Calculations on Ta2GaSe2 (R-3m) (+1.5% biaxial strain in the (0001) plane) with r2SCAN+D3(BJ) yield a near-Fermi-level density of states (DOS, window half-width ≈ 0.2 eV) of 0.436 states/eV per atom, a strain energy Es of 4.671 meV/atom and a mean in-plane stress σ∥ (positive = tensile) of 2.470 GPa.
Calculations on trigonal lithium fluorosilicate (P321, #150) with DFT-PBEsol yield a V/N of 10 Å³ per atom.
Calculations on cubic CsN₂Sb (Fd-3m, #227) (at 1 GPa) with vdW-DF-C09 yield a V/N of 23 Å³ per atom.
With evGW@r2SCAN, we obtain for cubic Ba₄LiO₁₂Ta₃ (Im-3m, #229) a threshold energy for strong absorption (10 per micrometer) of 5.534 eV, a power reflection coefficient at 589 nm of 11.81 %, a real part of the complex refractive index at 589 nm of 2.047, an imaginary refractive index (589 nm) of 0.000, a real part of the complex refractive index at 193 nm of 2.812 and an imaginary refractive index (193 nm) of 0.405.
Calculations on scheelite-type lutetium orthovanadate (I4₁/a, #88) (-3.6% biaxial strain in the (110) plane) with B1WC yield a computed bandgap of 3.7 eV. In the lab, unstrained LuVO4 (I41/amd) shows a band gap of 3.79 eV (normal-incidence reflectance maximum).
With HSEsol, we obtain for hexagonal tungsten phosphide (P6₃/mmc, #194) a near-Fermi-level density of states (DOS, window half-width ≈ 0.2 eV) of 0.687 states/eV per atom and a Fermi velocity averaged over the Fermi surface of 4.787 10⁵ m/s.
With DFT-PBEsol, we obtain for rhombohedral CNNaO (R3m, #160) (+2.4% biaxial strain in the (0001) plane, other dimensions held) a static relative permittivity of 5.
With DFT-PBEsol, we obtain for trigonal Ge₄Si₇Sn (P3m1, #156) (+1.5% biaxial strain in the (0001) plane) a V/N of 23 Å³ per atom.